DFT results

Experiment gives TaSe2 (P63/mmc) a work function of 5.5 eV (film, 4 layers, in-situ ultraviolet photoemission). A nanosheet of 4Hc-tantalum(IV) selenide (layer count 4) was studied in rev-vdW-DF2, where its electron work function equals 5.60 eV.

A nanosheet of InP (indium monophosphide) (P4/nmm, no. 129) (layer count 2) was studied in Vashishta (force field) (remark: doubtful: it includes the strain energy of another functional's geometry), where its cleavage energy equals 1.77 J/m^2.

Within LDA, Nb2W2S5Se3 (P3m1, no. 156) (remark: doubtful) is found to have a density of electronic states g(E) within roughly 0.4 eV on either side of the Fermi level of 0.378 states/eV per atom.

Within LDA, the (101) surface of SrFe2As2 (strontium iron arsenide) (I4/mmm, no. 139) (slab thickness = 3.8 Å) is found to have an electron affinity (EA) of 4.50 eV.